Simulation summary

Ge5Sn3 [P-4m2] was studied in DFT-r2SCAN (remark: doubtful: two programs disagree under PBEsol), where its c-axis phonon thermal conductivity κ_ph at T = 300 K equals 10.63 W m⁻¹ K⁻¹.

tetragonal LaCoNiAs₂ [I4̄m2, #119] (uniaxial ε_[001] = -3%, ε_⊥ = 0) was studied in optB86b-vdW, where its computed energy gap equals 0.00 eV.

rhombohedral Ge₉C [R3m, #160] (+0.8% axial strain in the [0001] direction) was studied in DFT-r2SCAN, where its cell parameter a equals 3.879 angstrom, its unit-cell edge length c equals 47.94 angstrom, its density ρ equals 5.309 g/cc, its average nearest-neighbor distance ⟨d_NN⟩ equals 2.317 angstrom, its minimum distance from Ge to its nearest neighbors equals 1.993 angstrom and its longest Ge–X distance (X = first-shell neighbor) equals 2.471 angstrom.

Zn2GeO4 [Pbam] was studied in DFT-PBEsol, where its average volume per atom equals 9.9 A^3/atom. In experiments on Zn2GeO4 (R-3), the volume is 13.41 Å³/atom (diffraction).